{"formula": "HfTiB2", "sg": "Pmc2_1", "xc": "rSCAN", "remark": "doubtful: it includes the strain energy of another functional's geometry", "formation enthalpy [eV/atom]": -0.84}
{"formula": "Ti5CN4", "sg": "Immm", "case": "-2.4% uniaxial strain along [001]", "xc": "r²SCAN", "mean density of states in a window of roughly ±0.2 eV centred on EF [states/eV per atom]": 0.371}
{"formula": "BiSbSe3", "case": "sheet, -2% uniaxial strain along the shortest lattice vector", "xc": "LDA", "elastic strain energy [meV per atom]": 2.458, "σ2D (uniaxial, tensile positive) [N/m]": -1.400}
{"formula": "zinc-blende SiGe", "sg": "F-43m", "xc": "GGA-PBEsol", "V/N [Å³/atom]": 21.5}
{"formula": "WMo", "sg": "Cmmm", "case": "biaxially strained by -3.6% in the (001) plane", "xc": "EAM (force field)", "remark": "without LO-TO splitting", "highest-frequency Γ mode without LO–TO splitting [cm-1]": 268}
{"formula": "C", "case": "sheet, uniaxial ΔL/L0 = -1% along the in-plane direction orthogonal to a shortest lattice vector", "xc": "PW91", "wavenumber of the lowest-lying optical phonon at the Brillouin zone centre (negative if imaginary) [cm-1]": 813.2}
{"formula": "Ta2N2PCl", "sg": "Pc", "xc": "GGA-PBE", "lattice constant a [Å]": 6.016, "unit-cell parameter b [Å]": 5.332, "c lattice constant [Å]": 5.562, "mass per unit volume [g/cc]": 8.689, "average nearest-neighbor distance [Å]": 2.223, "conventional-cell β [deg]": 102.1}
{"formula": "Fe4CoNi3", "sg": "I4/mmm", "case": "under uniaxial strain of -1.5% in the [001] direction", "xc": "MEAM (force field)", "V/N [Å³/atom]": 11.4}
{"formula": "AlGa3P4", "sg": "P-43m", "case": "(001) biaxial strain, ε∥ = +2.4%, ε⊥ = 0", "xc": "r²SCAN", "conduction-band effective mass [m_e]": 0.32}
{"formula": "TaV2MoCN3", "sg": "P3m1", "case": "biaxially strained by -2.4% in the (0001) plane", "xc": "GGA-PBEsol", "remark": "doubtful: it includes the strain energy of another functional's geometry", "elastic strain energy [meV per atom]": 8.174}
{"formula": "ThRu3Si2", "sg": "P6/mmm", "case": "+2% biaxial strain in the (11-20) plane", "xc": "r²SCAN", "out-of-plane strain normal to (11-20) [%]": -1.582}
{"formula": "CsKHCl", "sg": "P4mm", "case": "+2.4% [001] uniaxial strain, lateral dimensions fixed", "xc": "LDA", "conduction-band effective mass [m_e]": 0.82}
{"formula": "YSc2InN4", "sg": "P4mm", "case": "-2.25% biaxial strain in the (001) plane", "xc": "PET-MAD-S 1.6 (machine-learned potential)", "remark": "without LO-TO splitting", "highest-frequency Γ mode without LO–TO splitting [cm-1]": 588}
{"formula": "HfSiO4", "sg": "I-4m2", "case": "biaxially strained by +0.75% in the (001) plane", "xc": "RPBE", "elastic strain energy [meV per atom]": 1.169, "mean biaxial stress (tension positive) [GPa]": 2.031}
{"formula": "beta-Li2TiO3", "xc": "PET-MAD-S 1.6 (machine-learned potential)", "V/N [Å³/atom]": 8.8, "expt.": "volume = 8.86 Å³/atom (diffraction)"}
{"formula": "1T-HfS2", "sg": "P-3m1", "xc": "r2SCAN+rVV10", "V/N [Å³/atom]": 22.2}
{"formula": "InGaS2", "sg": "P-3m1", "xc": "PBE+D3(BJ)", "remark": "without LO-TO splitting", "highest-frequency Γ mode without LO–TO splitting [cm-1]": 323}
{"formula": "Pd2GeSi", "sg": "P4/mmm", "xc": "PET-OMat-S (machine-learned potential)", "elastic stiffness constant C11 [GPa]": 174.0, "elastic stiffness constant C12 [GPa]": 114.6, "elastic stiffness constant C13 [GPa]": 82.71, "elastic stiffness constant C33 [GPa]": 104.0, "elastic stiffness constant C44 [GPa]": -3.03}
{"formula": "2H-ZnSe", "xc": "GGA-PBEsol", "lattice constant a [Å]": 3.980, "c lattice constant [Å]": 6.540, "mass per unit volume [g/cc]": 5.345, "average nearest-neighbor distance [Å]": 2.441, "shortest Zn–neighbor distance in the first coordination shell [Å]": 2.441, "maximum first-shell Zn–neighbour separation r_max [Å]": 2.446, "expt.": "a = 3.996, c = 6.55 Å (wurtzite), density = 5.266 g/cm³ (wurtzite)"}
{"formula": "BaCd2Sb2", "sg": "P-3m1", "xc": "PET-OMat-S (machine-learned potential)", "Hill shear modulus [GPa]": 14.66, "E_Hill [GPa]": 38.54, "elastic stiffness constant C11 [GPa]": 63.20, "elastic stiffness constant C12 [GPa]": 20.57, "elastic stiffness constant C13 [GPa]": 24.09, "elastic stiffness constant C33 [GPa]": 49.46}
{"formula": "ZrNF", "sg": "F-43m", "case": "under uniaxial strain of +1% in the [001] direction", "xc": "PET-OMat-S (machine-learned potential)", "elastic strain energy [meV per atom]": 1.376, "σ (uniaxial, tension positive) [GPa]": 3.690}
{"formula": "TaW3CN3", "sg": "P3m1", "xc": "LDA", "remark": "doubtful: it includes the strain energy of another functional's geometry", "formation enthalpy [eV/atom]": -0.65}
{"formula": "K2NiO2", "sg": "I4/mmm", "case": "(001) biaxial strain, ε∥ = -3.6%, ε⊥ = 0", "xc": "GGA-PBEsol", "largest local magnetic moment (spin contribution) [Bohr magnetons]": 1.198, "elastic strain energy [meV per atom]": 12.68, "mean biaxial stress (tension positive) [GPa]": -2.992}
{"formula": "GeZrO4", "sg": "P2_1/m", "case": "under uniaxial strain of -1% in the [010] direction", "xc": "GGA-PBE", "conduction-band effective mass [m_e]": 1.16}